Simulation summary

Task: estimate the r2SCAN result for BaSm2ZnO5 (Pnma) (geometry optimized at the r²SCAN-D4 level) (remark: of the electrons alone, at long wavelengths).
Answer: index of refraction 2.08 and optical birefringence 0.0281

Task: estimate the r2SCAN result for barite (BaSO4) (remark: of the electrons alone, at long wavelengths).
Answer: index of refraction 1.65 and optical birefringence 0.0147
Measurements on BaSO4 (Pnma) find a refractive index of 1.64 (pigment) and a size of the birefringence of 0.012 (barytes, at 589 nm, gamma minus alpha).

Task: estimate the r2SCAN with independent particles and HSE06's gap, at 589 nm result for hexagonal perovskite Ba5Nb4O15 (r2SCAN-optimized structure).
Answer: index of refraction 2.19 and optical birefringence 0.107

Q: What does PBE give for Ruddlesden-Popper Sr2TiO4 (I4/mmm) (remark: of the electrons alone, at long wavelengths)?
A: The index of refraction is 2.23 and the optical birefringence is 0.0703.

Task: estimate the r2SCANh result for MgTa2O6 (P42/mnm) (remark: of the electrons alone, at long wavelengths).
Answer: index of refraction 2.11 and optical birefringence 0.0943
In experiments on it, the refractive index is 2.18 (along c, direct focusing in a polarizing microscope).

Task: estimate the revPBE result for BaGd2CuO5 (Pnma) (remark: of the electrons alone, at long wavelengths).
Answer: index of refraction 2.54 and optical birefringence 0.427

Q: What does HSE06 give for NaBrO3 (P213) (remark: of the electrons alone, at long wavelengths)?
A: The index of refraction is 1.57 and the optical birefringence is 0.000.
Experiment gives it a refractive index of 1.661 (cubic, at 347.15 nm).

Q: What does r2SCAN0 give for geikielite (MgTiO3) (R-3) (remark: of the electrons alone, at long wavelengths)?
A: The index of refraction is 1.98 and the optical birefringence is 0.217.
As measured, it has a refractive index of 2.19 (geikielite (hexagonal), mean index).

Task: estimate the RPBE result for B4C (Cm) (remark: of the electrons alone, at long wavelengths).
Answer: index of refraction 2.66 and optical birefringence 0.0449
Experimentally, B4C (R-3m) has a refractive index of 3.19 (at 18500 nm).

Q: What does B3LYP give for LiMgVO4 (Cmcm) (remark: of the electrons alone, at long wavelengths)?
A: The index of refraction is 1.80 and the optical birefringence is 0.0221.

Q: What does revPBE+D3 give for LiMnPO4 (Pnma) (remark: D3 may have made this false; of the electrons alone, at long wavelengths)?
A: The index of refraction is 1.81 and the optical birefringence is 0.0470.
Measurements on LiMnPO4 (Pnma) find a refractive index of 1.682 (lithiophilite, at 589 nm, greatest principal value) and a size of the birefringence of 0.014 (lithiophilite, at 589 nm, approximate maximum birefringence).

Task: estimate the r2SCAN with spin-orbit coupling result for stibnite Sb2S3 (based on the r²SCAN-rVV10 crystal structure) (remark: by independent particles and with the shift to HSE06's gap, at long wavelengths).
Answer: index of refraction 3.38 and optical birefringence 0.568
Experiment gives it a refractive index of 3.308 (at 1550 nm, crystalline state, ellipsometry) and a size of the birefringence of 0.61 (stibnite, single crystal, at 610 nm, difference of two measured principal indices).

Q: What does HSEsol give for alpha-KNO3 (Pnma) (remark: of the electrons alone, at long wavelengths)?
A: The index of refraction is 1.43 and the optical birefringence is 0.154.
Measurements on it find a refractive index of 1.335 (at 589 nm, lower of two listed indices) and a size of the birefringence of 0.172 (niter, single crystal, at 589 nm).

Q: What does r2SCANh give for rock salt RbF (remark: of the electrons alone, at long wavelengths)?
A: The index of refraction is 1.42 and the optical birefringence is 0.000.
Experimentally, it has a refractive index of 1.398 (cubic, at 589 nm, 298 K).

Q: What does r2SCAN+rVV10 with independent particles and r2SCAN+rVV10's gap, at 589 nm give for alpha-CsCl (Pm-3m) (based on the r²SCAN-rVV10 crystal structure)?
A: The index of refraction is 1.75 and the optical birefringence is 0.000.
Experimentally, CsCl (Pm-3m) has a refractive index of 1.62 (single crystal, long-wavelength electronic limit n_inf, extrapolated).

Q: What does PBEsol give for chalcopyrite AgGaS2 (I-42d) (on the r2SCAN structure) (remark: on the structure from r²SCAN, of the electrons alone, at long wavelengths)?
A: The index of refraction is 2.71 and the optical birefringence is 0.0609.
When it is measured, the refractive index is 2.4 (chalcopyrite) and the size of the birefringence is 0.054 (at 10600 nm).

Q: What does r2SCAN give for rock salt RbBr (remark: of the electrons alone, at long wavelengths)?
A: The index of refraction is 1.55 and the optical birefringence is 0.000.
Measurements on it find a refractive index of 1.55 (rocksalt, single crystal).

Task: estimate the HSE06 result for cubic NiO (lattice parameters and atomic positions from r2SCAN+U) (remark: on the structure from r²SCAN+U, of the electrons alone, at long wavelengths).
Answer: index of refraction 2.26 and optical birefringence 0.000
Experiment gives it a refractive index of 2.33 (298 K, in the visible) and a size of the birefringence of 0.003 (at 590 nm, thin layer, single antiferromagnetic domain below Néel temperature, optic axis [111], approximate).

Q: What does PBE give for Ca2ZnSi2O7 (P-421m) (remark: of the electrons alone, at long wavelengths)?
A: The index of refraction is 1.74 and the optical birefringence is 0.0109.
Experiment gives it a refractive index of 1.6624 (hardystonite, at 589 nm, along c).

Q: What does r2SCAN+D3 give for CsCl-type CsI (Pm-3m) (remark: of the electrons alone, at long wavelengths)?
A: The index of refraction is 1.78 and the optical birefringence is 0.000.
As measured, CsI (Pm-3m) has a refractive index of 1.84 (298 K, Na-activated).

Q: What does RPBE give for diamond (C) (remark: of the electrons alone, at long wavelengths)?
A: The index of refraction is 2.43 and the optical birefringence is 0.000.
When it is measured, the refractive index is 2.38 (diamond, 293 K, optical). When C (graphite, P63/mmc) is measured, the size of the birefringence is 0.5 (single crystal).

Q: What does r2SCAN+U with independent particles and G0W0's gap, at long wavelengths give for cubic CoO (Fm-3m) (lattice parameters and atomic positions from r2SCAN+U)?
A: The index of refraction is 2.32 and the optical birefringence is 0.0281.
In the lab, it shows a refractive index of 2.33 (B1, at 589 nm).

Task: estimate the PBEsol result for Bi2Mo2O9 (P21/c) (remark: of the electrons alone, at long wavelengths).
Answer: index of refraction 2.35 and optical birefringence 0.0567

Task: estimate the PBE result for cubic BaSnO3 (Pm-3m) (remark: of the electrons alone, at long wavelengths).
Answer: index of refraction 2.28 and optical birefringence 0.000
In experiments on it, the refractive index is 2.2 (cubic perovskite, single crystal, at 400 nm).